Simulation summary

| crystal | space group | functional | remark | ΔH$_f$ [eV atom⁻¹] | expt. |
|---|---|---|---|---|---|
| Ba$_6$ZrO$_8$ | Fm$\bar{3}$m | SOGGA11 | - | -2.35 | - |
| CaSn2S4 | Ama2 | WC | doubtful: it includes the strain energy of another functional's geometry | -0.95 | - |
| rhombohedral HgCaI2 | R-3m, no. 166 | DFT (PBEsol) | doubtful: it relaxed to a cell whose proportions differ from the given one's by over 8% | -1.28 | - |
| CaCoNiSi$_2$ | I$\bar{4}$m2 | r2SCAN+rVV10 | - | -0.59 | - |
| Y$_6$Ru$_5$Ag | Immm | r2SCAN+D3(BJ)+SOC | doubtful: it includes the strain energy of another functional's geometry | -0.35 | - |
| MoNiP | P$\bar{6}$2m | DFT (PBEsol) | - | -0.67 | - |
| PtPdZn$_4$ | C2/m | DFT (PBEsol) | - | -0.42 | - |
| Si$_8$CGe$_7$ | Pm | DFT (PBEsol) | - | 0.13 | - |
| TaRuAu | I4mm | r2SCAN meta-GGA | - | -0.22 | - |
| MgYSc | P4/nmm | WC | doubtful: it includes the strain energy of another functional's geometry | 0.00 | - |
| Li$_3$MgRh$_4$Zn$_4$ | Cm | r2SCAN meta-GGA | - | -0.31 | - |
| Hf3GaO | Cmcm | HSE06 hybrid DFT | - | -1.30 | - |
| Ga$_5$P$_3$As$_2$ | Imm2 | r2SCAN meta-GGA | - | -0.49 | - |
| MgCdHg2Te4 | R3m | HSE06 hybrid DFT | - | -0.55 | - |
| SnS | P4/nmm | MACE-MPA-0 (machine-learned potential) | doubtful: it relaxed to a cell whose proportions differ from the given one's by over 8% | -0.43 | SnS (Pnma): formation enthalpy = -110 kJ/mol (298 K, thermochemical tables) |
| Co$_2$Te$_2$ClBr | Pmm2 | rVV10 | - | -0.37 | - |